DFT results

| crystal | space group | system | theory | remark | result | measured |
|---|---|---|---|---|---|---|
| CsKPdGe2 | P-6m2 | -1% biaxial strain in the (10-10) plane | B3LYP | - | volume 45.1 Å³/atom | - |
| Br4 Cs4 Fr1 H1 | I4/m | +3% uniaxial strain along [100] | HSE06 | - | volume 48.3 Å³/atom | - |
| Ba2 Cu1 S3 | Immm | - | HSE06 | - | volume 26.9 Å³/atom | - |
| F6 Mn1 Rb2 V1 | Fm-3m | - | HSE06 | - | maximum spin magnetic moment on a single atom 4.473 μ_B | - |
| In2 Se4 Zn1 | P-42m | -1% biaxial strain in the (001) plane | optB88-vdW+U | - | calculated Eg (direct) 0.838 eV | unstrained In2 Se4 Zn1 (alloy, I-42m): smallest direct gap 1.82 eV |
| Ca1 H4 Mg3 N4 | P2 | - | SOGGA | - | VRH shear modulus G 27.45 GPa; Hill-averaged Young's modulus 72.61 GPa; maximum zone-centre vibrational frequency of the computational cell 3128 cm-1; ν_VRH 0.323; polycrystalline longitudinal elastic wave velocity vl 6.714 km s⁻¹; isotropic aggregate VS 3.437 km s⁻¹ | - |
| Cu1 V1 Zr1 | Imma | - | BEEF-vdW | - | calculated bandgap energy 0.00 eV | - |
| Ge3 Se3 Sn1 Te1 | Pm | -2.4% biaxial strain in the (001) plane | rVV10 | - | volume 26.6 Å³/atom | - |
| PbO2 | I41/amd | +1.5% biaxial strain in the (100) plane | LDA | - | DOS near EF (about ±0.2 eV) 0.459 states/eV per atom; strain energy 4.400 meV/atom; average in-plane stress (σxx + σyy)/2 (tensile > 0) 2.972 GPa | - |
| Ag1 Cu7 S4 | Cm | - | rVV10 | - | DOS near EF (about ±0.4 eV) 0.122 states/eV per atom; maximum zone-centre vibrational frequency of the computational cell 294.2 cm-1 | - |
| Mn3 Ni1 | Pm-3m | - | optB86b-vdW | doubtful | volume 10.4 Å³/atom | - |
| Bi2 Ni1 | C2/m | at 1.5 GPa | r²SCAN | - | a 12.84 Å; b-axis lattice constant 4.035 Å; cell parameter along the c axis 5.506 Å; theoretical density 11.29 g/cm^3; average nearest-neighbor distance 2.675 Å; minimum first-shell distance around Bi 2.710 Å | - |
| Ga1 Mn1 V1 | I4mm | - | PBEsol | without LO-TO splitting | ω_max(Γ) 348 cm-1 | - |
| 2H-YCuO2 | P6_3/mmc | at 10 GPa | PBE0 | - | calculated bandgap energy 4.87 eV | YCuO2 (phase not stated) at ambient pressure: optical gap 3.5 eV |
| wurtzite AlN | P63mc | - | PET-OMAD-S (machine-learned potential) | - | VRH shear modulus G 117.1 GPa; Hill-averaged Young's modulus 292.1 GPa; elastic modulus C11 370.1 GPa; elastic modulus C12 130.8 GPa; elastic modulus C13 93.83 GPa; elastic modulus C33 362.0 GPa | shear modulus 131 GPa (ceramic, average over several tests, plate impact tests), Young's modulus 308 GPa (298 K), C11 402.5 GPa (wurtzite), C12 149 GPa, C13 101 GPa (wurtzite), C33 390 GPa (wurtzite, 300 K) |
| Ta2AuAl | P4/mmm | - | HSE06 | - | softest optical mode frequency at q = 0 (negative if unstable) 90.00 cm-1 | - |
| Al2 In3 N1 P4 | Imm2 | - | r²SCAN | - | softest optical mode frequency at q = 0 (negative if unstable) 56.79 cm-1 | - |
| TiRh3 | Pm-3m | - | r²SCAN | - | ΔEf -0.68 eV/atom | - |
| Al1 Ga2 La1 O6 | R-3 | - | PBEsol | - | static k value 15.2 | - |
| beta-NaFeO2-type ZnGeN2 | - | - | r²SCAN | - | a 5.447 Å; b-axis lattice constant 6.425 Å; cell parameter along the c axis 5.188 Å; theoretical density 6.074 g/cm^3; average nearest-neighbor distance 1.898 Å; minimum first-shell distance around Zn 2.026 Å | a = 5.467, b = 6.446, c = 5.191 Å (powder XRD, on the paper's own axes) |
| Ca1 Ir3 Rh1 Y1 | R3m | - | r²SCAN | - | theoretical density 12.62 g/cm^3; average nearest-neighbor distance 2.805 Å; a 5.299 Å; cell parameter along the c axis 13.13 Å; mean separation ⟨d⟩ between iridium and its 6 closest neighbors 2.656 Å; mean separation ⟨d⟩ between rhodium and its 6 closest neighbors 2.669 Å | - |
| Ba2 F6 Mg1 | I4/mmm | +1.5% biaxial strain in the (001) plane | r²SCAN | - | strain energy 2.395 meV/atom; average in-plane stress (σxx + σyy)/2 (tensile > 0) 1.674 GPa | - |
| Fe1 Hf1 Ni1 Si2 | I-4m2 | -1.6% uniaxial strain along [001] | HSE06 | without LO-TO splitting | ω_max(Γ) 557 cm-1 | - |
| hcp Ag | - | +4.5% shear strain between [0001] and [11-20] | HSE06 | - | softest optical mode frequency at q = 0 (negative if unstable) 66.41 cm-1 | - |